1. LiMgPdSn-type CoCrFeGe, +1.6% biaxial strain in (001), no Poisson relaxation: HSE12s total magnetic moment per atom 1.49 μB per atom [experimental value: unstrained CoCrFeGe (F-43m): saturation moment per atom = 0.75 μB (polycrystal, 5 K, M(H) in a PPMS)]